DFT results

1. CaAg4P2 (space group No. 166): r2SCAN crystallographic density D_x 6.728 g cm⁻³, nearest-neighbor distance averaged over all atoms 2.669 angstrom, a-axis length 4.437 angstrom, c 23.17 angstrom, average distance from the Ag site to its first coordination shell 2.813 angstrom
2. Ag2GeCdCl6 (space group No. 146): PBEsol hole effective mass m_h* harmonically averaged over directions 1.505 m₀, Hill shear modulus 9.20 GPa, VRH Young's modulus 25.97 GPa, elastic stiffness c11 64.63 GPa, elastic stiffness c12 45.06 GPa
3. Ti4IrZn (space group P4/mmm): optB88-vdW density of states within about 0.2 eV of the Fermi energy 0.701 states/eV per atom
4. inverse perovskite Sr3SnO: SevenNet-l3i5 (machine-learned potential) (remark: without LO-TO splitting) highest Γ-point phonon frequency 220 cm^-1
5. Pb2Br2ICl (space group No. 6): PET-OMAD-S (machine-learned potential) (remark: doubtful: it includes the strain energy of another functional's geometry) energy of mixing ΔE_mix (reference states: PbBrI and PbBrCl, both in space group P21/m) 14.74 meV/atom
6. Ti4S5Te3 (space group P3m1), +1.2% uniaxial strain along [11-20]: rVV10 density of states within about 0.4 eV of the Fermi energy 0.571 states/eV per atom, energy relative to the unstrained structure 0.796 meV/atom, longitudinal stress in uniaxial tension (+) or compression (−) 0.962 GPa
7. CrB-type HfAl: r2SCAN heat of formation -0.5 eV/atom [measured: formation enthalpy = -79.79 kJ/mol (direct synthesis calorimetry)]
8. monoclinic H2CdO2, +3% (001) biaxial strain: GW (G₀W₀@PBEsol) theoretical minimum vertical band gap 3.421 eV
9. D022 TaPt3: r2SCAN crystallographic density D_x 20.41 g cm⁻³, nearest-neighbor distance averaged over all atoms 2.783 angstrom, a-axis length 3.936 angstrom, c 8.048 angstrom, Pt-site bond length averaged over the 12 nearest neighbours 2.804 angstrom
10. W4SeTe7 (space group Cm), -0.8% uniaxial strain along [001]: LDA theoretical minimum vertical band gap 0.912 eV
11. YInS2 (space group No. 166): HSE06 heat of formation -1.6 eV/atom
12. Rb2AcYS4 (space group No. 10): TM theoretical electronic band gap 2.5 eV